Compound & Symmetry & Case & Method & Calculated E_g (direct) [eV] & measured \\
\hline
Hf3PbO8 & No. 71 & -3% equibiaxial strain in (001), other strain components zero & HSE12 & 4.085 & - \\
Mg4TaNbN6 & C2 & - & HISS & 3.838 & - \\
silver gallium sulfide & No. 9 & - & TPSSh & 1.950 & AgGaS2 (chalcopyrite, I-42d): band gap 2.55 eV \\
gallium(II) sulfide & No. 166 & uniaxial [0001] strain of -1.5%, laterally clamped & TASK & 2.863 & GaS (3-layer polytype, R-3m): band gap 2.55 eV (film, room-temperature photoluminescence) \\
LaTaN2S & No. 99 & - & DFT-HSE06 & 1.615 & - \\
ZnPbF6 & No. 148 & +3% axial strain in the [1-100] direction & GW (G₀W₀@r²SCAN) & 5.076 & - \\
HfSn3O8 & P-4m2 & -1.5% uniaxial strain along [001], other dimensions held & r²SCAN+rVV10 & 3.256 & - \\
scandium niobate & No. 30 & - & r²SCAN+SOC & 3.895 & ScNbO4 (monoclinic wolframite-type, P2/c): band gap 4.8 eV (powder, UV-vis diffuse reflectance) \\